We ran MACE-MPA-0 (machine-learned potential) on Fe3NiB2 [Fmm2, #42] (remark: without LO-TO splitting) and found that its ω_max(Γ) is 496 cm⁻¹. When AgCu3O2 [R-3m, #166] is calculated with DFT-PBE (remark: without LO-TO splitting), the ω_max(Γ) is 601 cm⁻¹. When B2 LaHg (+1.5% biaxial strain in the (001) plane) is calculated with CHGNet 0.3.0 (machine-learned potential) (remark: without LO-TO splitting), the ω_max(Γ) is 64 cm⁻¹. When Rb3K3Ag2O2 [Pmmm, #47] is calculated with MACE-MPA-0 (machine-learned potential) (remark: without LO-TO splitting), the ω_max(Γ) is 226 cm⁻¹. When CaGa2As2 [R-3m, #166] is calculated with DFT-PBE (remark: without LO-TO splitting), the ω_max(Γ) is 264 cm⁻¹. We ran DFT-PBEsol on RbH [Fm-3m] (on the lattice of CsH) (remark: without LO-TO splitting) and found that its ω_max(Γ) is 298 cm⁻¹. When L12 AuPd3 is calculated with PW91 (remark: without LO-TO splitting), the ω_max(Γ) is 192 cm⁻¹. When InGa3B2P6 [P3m1, #156] is calculated with PET-OMAD-S (machine-learned potential) (remark: without LO-TO splitting), the ω_max(Γ) is 687 cm⁻¹. When PVO4 [I41/a] is calculated with DFT-PBEsol (remark: doubtful; without LO-TO splitting), the ω_max(Γ) is 904 cm⁻¹. When CaC2-type strontium carbide is calculated with PET-OMAD-S (machine-learned potential) (remark: without LO-TO splitting), the ω_max(Γ) is 1856 cm⁻¹. When SrC2 (I4/mmm) is measured, the highest zone-centre phonon is 1852 cm⁻¹ (Raman). We ran DFT (LDA) on Al2NP [R3m] (remark: without LO-TO splitting) and found that its ω_max(Γ) is 649 cm⁻¹. We ran DFT-PBEsol on copper thiophosphate (Cu3PS4) [Pmn21, #31] (+4.5% shear strain between [100] and [001]) (remark: without LO-TO splitting) and found that its ω_max(Γ) is 490 cm⁻¹. Measurements on unstrained Cu3PS4 (Pmn21) find a highest zone-centre phonon of 539 cm⁻¹ (298 K, A' mode, IR and Raman). We ran PBE+D3(BJ) on Sb2Se2Te [R-3m, #166] (+2% biaxial strain in the (0001) plane, other dimensions held) (remark: without LO-TO splitting) and found that its ω_max(Γ) is 183 cm⁻¹. When In2GaAlP4 [Cm] is calculated with DFT-r2SCAN (remark: without LO-TO splitting), the ω_max(Γ) is 428 cm⁻¹. When fluorite-type magnesium fluoride is calculated with PET-OMAD-S (machine-learned potential) (remark: without LO-TO splitting), the ω_max(Γ) is 394 cm⁻¹. Measurements on MgF2 (P42/mnm) find a highest zone-centre phonon of 515 cm⁻¹ (polarized Raman scattering at room temperature). We ran PET-MAD-S 1.6 (machine-learned potential) on ScYAl2N4 [Pm, #6] (remark: without LO-TO splitting) and found that its ω_max(Γ) is 735 cm⁻¹. When Li2SiWO6 [P4/m, #83] is calculated with DFT-PBEsol (remark: without LO-TO splitting), the ω_max(Γ) is 932 cm⁻¹. When TiNbN2 [Imma] is calculated with MACE-MPA-0 (machine-learned potential) (remark: without LO-TO splitting), the ω_max(Γ) is 575 cm⁻¹. We ran PET-OMat-S (machine-learned potential) on NaSb [P4/mmm, #123] (-1% biaxial strain in the (001) plane) (remark: without LO-TO splitting) and found that its ω_max(Γ) is 175 cm⁻¹. When FeSi-type RuGe is calculated with DFT-PBEsol (remark: without LO-TO splitting), the ω_max(Γ) is 301 cm⁻¹. When BaCu2S2 [I4/mmm, #139] (+1% uniaxial strain along [100]) is calculated with PBE+D3 (remark: without LO-TO splitting), the ω_max(Γ) is 289 cm⁻¹. We ran DFT-PBEsol on a 2D sheet of BO2N (+1% uniaxial strain in its plane, at right angles to a shortest lattice vector, other dimensions held) (remark: without LO-TO splitting) and found that its ω_max(Γ) is 1326 cm⁻¹. When LiCaGaAs2 [P3m1, #156] is calculated with SevenNet-l3i5+D3(BJ) (machine-learned potential) (remark: without LO-TO splitting), the ω_max(Γ) is 362 cm⁻¹. When WNi2Al [Fm-3m, #225] (on the lattice of TiNi2Al) is calculated with PET-OMat-S (machine-learned potential) (remark: without LO-TO splitting), the ω_max(Γ) is 302 cm⁻¹. We ran DFT-PBE on SnSiC2 [P-4m2, #115] (on the lattice of GeSiC2) (remark: without LO-TO splitting) and found that its ω_max(Γ) is 840 cm⁻¹. We ran DFT-PBEsol on SnSi7 [P-43m, #215] (+0.5% uniaxial strain along [110]) (remark: without LO-TO splitting) and found that its ω_max(Γ) is 473 cm⁻¹. When SnSi4Ge5 [I-4m2] is calculated with PET-MAD-S 1.6 (machine-learned potential) (remark: without LO-TO splitting), the ω_max(Γ) is 399 cm⁻¹. When ε-titanium hydride [I4/mmm, #139] (-1.6% biaxial strain in the (001) plane) is calculated with PET-OMAD-S (machine-learned potential) (remark: without LO-TO splitting), the ω_max(Γ) is 1331 cm⁻¹. We ran PET-MAD-S 1.6 (machine-learned potential) on YAl3In2N6 [P3m1, #156] (remark: without LO-TO splitting) and found that its ω_max(Γ) is 728 cm⁻¹. We ran DFT-PBE on MgZn3O4 [P3m1, #156] (-2% uniaxial strain along [0001]) (remark: without LO-TO splitting) and found that its ω_max(Γ) is 571 cm⁻¹. We ran DFT-PBE on CsCdBr3 [P63/mmc] (+2% uniaxial strain along [11-20], other dimensions held) (remark: without LO-TO splitting) and found that its ω_max(Γ) is 166 cm⁻¹. When HgZnS2 [P3m1, #156] (at 3 GPa) is calculated with DFT-PBE (remark: without LO-TO splitting), the ω_max(Γ) is 329 cm⁻¹.